formula & space group & lab value & functional & remark & result \\
\hline
hexagonal tantalum disilicide & - & - & optB86b-vdW & - & net magnetic moment 0.00 μB/atom \\
magnesium aluminate spinel & Fd-3m & formation enthalpy -2299.3 kJ/mol, or -3.4044 eV/atom (spinel, 298 K) & revTPSS & - & formation energy -3.04 eV/atom \\
chalcopyrite lithium gallium telluride & - & - & DFT (LDA) & - & formation energy -0.59 eV/atom \\
rhombohedral rhenium trichloride (ReCl3) & R-3m & volume 26.13 Å³/atom (diffraction) & BEEF-vdW & - & volume 27.9 Å³/atom \\
monoclinic LiSrBO3 & P2_1/c & volume 11.64 Å³/atom (diffraction) & rVV10 & - & volume 11.9 Å³/atom \\
cubic magnesium plumbide (Mg2Pb) & Fm-3m & formation enthalpy -52.72 kJ/mol, or -0.1821 eV/atom (antifluorite, 300 K) & HSE06+D3 & - & formation energy -0.13 eV/atom \\
triclinic tetratitanium heptoxide (Ti4O7) & P-1 & volume 10.57 Å³/atom (diffraction) & BLYP & - & volume 11.1 Å³/atom \\
monoclinic cadmium tetraphosphide (CdP4) & P2_1/c & a = 5.27, b = 5.19, c = 7.66 Å (X-ray diffraction, on the paper's own axes) & vdW-DF2 & - & lattice constant a 5.490 Å; lattice constant b 5.355 Å; lattice constant c 7.945 Å; cell angle β 100.21 degrees \\
hcp gadolinium & - & ordered moment 6.44 μB (single crystal, for Gd, local 4f moment by spin density integration, below saturation at unstated measurement temperature, excludes conduction electron polarization, polarized neutron diffraction) & DFT-HSE06 & - & spin moment of Gd 7.56 μB \\
delafossite silver indium oxide & - & - & BEEF-vdW & - & formation energy -1.07 eV/atom \\
xenotime YPO4 & I41/amd & - & DFT-HSE06 & the highest polar mode's & TO phonon at Γ 1074 cm⁻¹ \\
iseite (Mn2Mo3O8) & - & ordered moment 4.2 μB (for Mn, 2 K, neutron powder diffraction) & LAK & - & spin moment of Mn 4.14 μB; spin moment of Mo 0.01 μB \\
ZB indium phosphide & - & highest zone-centre phonon 302 cm⁻¹ (zinc blende, confocal micro-Raman) & revTPSS & without LO-TO splitting & highest zone-center phonon frequency 287 cm-1 \\
FeSO4 & Pnma & a = 8.704, b = 6.801, c = 4.787 Å (293 K, diffraction, on the paper's own axes) & DFT-PBEsol & - & lattice constant a 8.685 Å; lattice constant b 6.706 Å; lattice constant c 4.812 Å \\
Th3P4-type La3Se4 & - & formation enthalpy -1340 kJ/mol (298 K) & BEEF-vdW & - & formation energy -2.03 eV/atom \\
rutile MnF2 & P42/mnm & ordered moment 5 μB (rutile, for Mn) & DFT-HSE06 & - & spin moment of Mn 4.28 μB \\